MgCd$_2$Zn$_3$S$_6$ (P3m1, no. 156), biaxially strained by +2% in the (11$\bar{2}$0) plane / evGW@r2SCAN / calculated min. direct gap: 2.850 eV
In$_3$P$_2$As (I$\bar{4}$m2, no. 119) / r2SCANh / calculated min. direct gap: 1.101 eV
LaHfSbO$_6$ (P312, no. 149) / HSE12s / calculated min. direct gap: 5.542 eV
sodium tin trichloride (P1, no. 1), in the AgSnCl$_3$ lattice / evGW0@r2SCAN / calculated min. direct gap: 5.501 eV
C10H8N2S2 (P21/c) / MS0 / calculated min. direct gap: 3.257 eV
MgSb2O6 (P-31m) / r2SCAN+rVV10 / calculated min. direct gap: 3.107 eV [measured: MgSb2O6 (P42/mnm): band gap 4.05 eV (powder, UV-vis diffuse reflectance)]
C$_2$Cl$_2$FNS (P2$_1$2$_1$2$_1$, no. 19), under biaxial strain of +3.6% in the (001) plane, other dimensions fixed / HSE06+D3 / calculated min. direct gap: 5.273 eV / E(ε) − E(0): 0.706 meV atom⁻¹ / average in-plane normal stress (+ tensile, − compressive): 0.359 GPa
NiZn$_2$O$_4$ (Imma, no. 74), biaxially strained by -0.75% in the (010) plane / hybrid DFT (HSE06) (remark: doubtful) / calculated min. direct gap: 0.944 eV
YSc$_2$Al$_2$N$_5$ (R3m, no. 160), biaxially strained by -2% in the (0001) plane / DFT (PBEsol) (remark: doubtful: the gap is so narrow that the bands may be crossed or inverted) / calculated min. direct gap: 0.805 eV
MgPb3S3Se (R3m), +4.5% biaxial strain in the (0001) plane, other dimensions held / hybrid DFT (HSE06) / calculated min. direct gap: 1.248 eV / median optical excitation energy: 3.723 eV
cadmium diarsenide (I4$_1$22, no. 98), biaxially strained by -1% in the (110) plane / hybrid DFT (HSE06) / calculated min. direct gap: 1.570 eV / median optical excitation energy: 3.933 eV / E(ε) − E(0): 1.917 meV atom⁻¹ / average in-plane normal stress (+ tensile, − compressive): -1.089 GPa
C$_{18}$H$_{12}$Br$_4$ (P$\bar{1}$, no. 2), biaxially strained by +2.4% in the (001) plane / vdW-DF3-opt2 / calculated min. direct gap: 1.549 eV